MnRb3O4 [P2_1/m] by r2SCAN+U → calculated electronic band gap 2.12 eV
AuMg2 [Pnma] by PBE → calculated density 6.98 g/cm3, energy relative to competing phases -25 meV/atom, E_coh per atom 2.52 eV/atom, density of states at the Fermi energy 0.35 per eV per atom
Be7B40C [P1] by r2SCAN → calculated density 2.39 g/cm3, energy relative to competing phases 43 meV/atom, E_coh per atom 5.95 eV/atom
Au3Cs4PH2 [Amm2] by r2SCAN+rVV10 → mean atomic volume 30.7 Å^3/atom
BeAl2C2 [P63/mmc] by PBE → net spin moment 0.00 μ_B/atom
CoNpB4 [Pbam] by PBEsol (remark: the magnetic order is undecided) → largest site-resolved magnetic moment 2.45 μB, saturation magnetization 0.63 T, absolute spin polarisation at the Fermi level 62 %
SbBr4Cl [P-1] by r2SCAN+D4 → mean atomic volume 31.9 Å^3/atom
RhMnO3 [Cc] by r2SCAN+U → largest site-resolved magnetic moment 3.54 μB, saturation magnetization 0.89 T, absolute spin polarisation at the Fermi level 100 %, ferromagnetic stabilization energy relative to the lowest competing magnetic order 57.4 meV per magnetic atom
Mg5CdS6 [R3] by r2SCANh → calculated electronic band gap 4.16 eV
Bi2Ca2Sr [Cmc2_1] by r2SCANh → mean atomic volume 36.0 Å^3/atom
AlPd2Ca2 [C2/c] by r2SCAN → elastic shear modulus 31 GPa, Young modulus 80 GPa
Mn4NaKP4 [P4/mmm] by r2SCAN → calculated density 3.54 g/cm3, energy relative to competing phases 5 meV/atom, E_coh per atom 3.50 eV/atom, density of states at the Fermi energy 0.20 per eV per atom
vaterite LuBO3 [C2/c] by a calculation of Ce³⁺'s light (PBEsol ΔSCF and a learned potential's force constants) → width of each of the two Ce³⁺ emission bands at 300 K 169 meV
TlTeF5 [P1] by HSE06 → calculated smallest direct band-gap energy Eg,dir 6.42 eV
Gd2O3 [Ia-3] by r2SCAN → ΔHf -3.72 eV/atom [experimental value: formation enthalpy -3.7869 eV/atom (298.15 K)]
CoAgF5 [C2/c] by r2SCAN+rVV10 → calculated density 4.70 g/cm3, energy relative to competing phases 8 meV/atom, E_coh per atom 3.61 eV/atom